DFT results

compound & space group & case & theory & result & expt. \\
\hline
orthorhombic Sb$_2$Se$_2$S & Pnma & - & HSE06 & calculated energy gap 1.60 eV & Sb2Se2S (alloy, Pnma): band gap = 1.25 eV (nanostructure, optical absorption) \\
Mo$_2$GaC MAX phase & - & (10$\bar{1}$1)-oriented surface & r²SCAN & surface energy per unit area 1.95 J m-2 & - \\
Ta4NiB & P4/nbm & (100) surface, no spin & r²SCAN & surface energy per unit area 3.18 J m-2 & - \\
trigonal barium aluminosilicate & P$\bar{3}$ & - & an estimate of Ce³⁺'s light (r2SCAN+U ΔSCF and a learned potential's force constants) & estimated ΔE$_{Stokes}$(Ce³⁺) 0.16 eV; est. emission FWHM per band (Ce³⁺ doublet, 300 K) 160 meV & - \\